Simulation summary

Crystal  Space group  System  Theory  Remark  Result  observed
monoclinic Pt2GaSi  #11  -  r2SCAN  -  theoretical band gap E_g 0.00 eV  -
rhombohedral NaCdF3  #161  -2% uniaxial strain along [11-20]  r2SCAN  -  median photon energy hν for optical transitions 12.88 eV; ΔE vs. the undeformed cell 1.004 meV atom⁻¹; longitudinal stress in uniaxial tension (+) or compression (−) -1.071 GPa  -
orthorhombic Cs2AgAuS2  #40  -  PBEsol  -  E_form -0.65 eV atom⁻¹  -
Ag7Pb  Fm-3m  -  r2SCAN+rVV10  -  V/N 18.2 Å³/atom  -
Nb2WO8  Cm  -  PET-OMat-S (machine-learned potential)  -  V/N 14.7 Å³/atom  -
tetragonal Ti2SiSbTe2  #115  -  HSE06+D3(BJ)  without LO-TO splitting  maximum zone-center phonon frequency (no LO-TO splitting) 334 cm-1  -
orpiment (arsenic trisulfide)  -  -1% biaxial strain in the (010) plane  rev-vdW-DF2  -  V/N 22.3 Å³/atom  unstrained As2S3 (P21/c): volume 23.14 Å³/atom (diffraction)
orthorhombic PtPd3Ni2Si3  #38  -0.75% biaxial strain in the (001) plane  PBEsol  -  V/N 12.9 Å³/atom  -